Computed values

1. MnSeO4 [Cmcm, orthorhombic], antiferromagnetic order between adjacent (001) planes: MS2 maximum site-projected spin moment 4.431 μ_B [observed: MnSeO4 (α, NiSO4 type, Cmcm): ordered moment 4.76 μB (for Mn, 5 K, neutron diffraction)]
2. NiCl2, isolated sheet: revPBE maximum site-projected spin moment 1.483 μ_B
3. perovskite RbMnF3 [Pm-3m, cubic]: HSE06 maximum site-projected spin moment 4.608 μ_B
4. EuRe4B4 [P4_2/n, tetragonal]: PBE+U maximum site-projected spin moment 6.650 μ_B
5. SbFeO2F2 [C2/c]: r²SCAN maximum site-projected spin moment 4.190 μ_B
6. TiIrBr6 [C2, monoclinic]: HSE06 maximum site-projected spin moment 0.897 μ_B
7. NiAsS3, isolated sheet, constrained to the NiPS3 lattice: revPBE maximum site-projected spin moment 1.213 μ_B
8. KNaNiF4 [Fmm2]: r²SCAN maximum site-projected spin moment 1.716 μ_B
9. HfNbTi2O8 [P-4m2, tetragonal]: LAK maximum site-projected spin moment 0.424 μ_B
10. LaNiGeSi [Pnma, orthorhombic]: PBE maximum site-projected spin moment 0.000 μ_B
11. BaFeF4 [Cmc21]: r²SCAN maximum site-projected spin moment 3.680 μ_B [observed: ordered moment 4.1 μB (for Fe, 4.2 K)]
12. FeGa2S4 [P-42m, tetragonal]: r²SCAN (remark: not the ground state) maximum site-projected spin moment 3.196 μ_B
13. LaW2MnO8 [P-1, triclinic]: PBE+U maximum site-projected spin moment 4.570 μ_B
14. LiV5Cu6O12 [C2, monoclinic]: PBE+U maximum site-projected spin moment 1.900 μ_B
15. Co3N [P6_322, hexagonal]: HSE06 maximum site-projected spin moment 1.424 μ_B
16. zinc-blende MnSe [F-43m, cubic]: r²SCAN (remark: not the ground state) maximum site-projected spin moment 4.492 μ_B
17. Ba2TiRuO6 [P4/mmm, tetragonal], -1.5% (001) biaxial strain: HSE06 (remark: doubtful) maximum site-projected spin moment 1.384 μ_B
18. Mn2P2S3Se3 [R3, rhombohedral], +0.5% (0001) biaxial strain: vdW-DF-cx maximum site-projected spin moment 4.304 μ_B [observed: unstrained MnPS1.5Se1.5 (alloy, layered rhombohedral, MnPSe3 type, R-3): ordered moment 4.37 μB (for Mn, 15 K, neutron magnetic PDF)]
19. VSe [Cmcm, orthorhombic], external pressure of 2 GPa: PBEsol maximum site-projected spin moment 2.030 μ_B
20. MgMn3Se4 [P-4m2, tetragonal]: r²SCAN maximum site-projected spin moment 4.169 μ_B
21. Cr2OSI2 [Pmm2, orthorhombic]: rev-vdW-DF2 maximum site-projected spin moment 2.957 μ_B
22. La4MnO7 [P6_3mc, hexagonal]: r²SCAN maximum site-projected spin moment 4.380 μ_B
23. CdCoF4 [Cmmm, orthorhombic], antiferromagnetic order between adjacent (010) planes: rSCAN maximum site-projected spin moment 2.760 μ_B
24. Ni4PbMn3O12 [Im-3, cubic]: PBE+U maximum site-projected spin moment 3.890 μ_B